* indium titanium oxide (In2Ti2O7) (Fd-3m, No. 227), (211) surface plane: DFT (r2SCAN) surface formation energy 0.83 J/m^2
* Sr8Ga16S31 (P1): an estimate of Ce³⁺'s light (PBEsol ΔSCF and a learned potential's force constants) estimated Ce³⁺ Stokes shift 0.27 eV, estimated bandwidth of each component of the Ce³⁺ emission doublet at 300 K 205 meV
* Mg6S5Se (C2/m, No. 12): G0W0 from r²SCAN (with r²SCAN's spin-orbit coupling added) calculated min. direct gap (G0W0, incl. SOC) 4.56 eV, calculated G0W0+SOC direct–fundamental gap difference 0.15 eV
* MnCu4Sn intermetallic (F-43m, No. 216): DFT (r2SCAN) V/N 13.8 Å^3/atom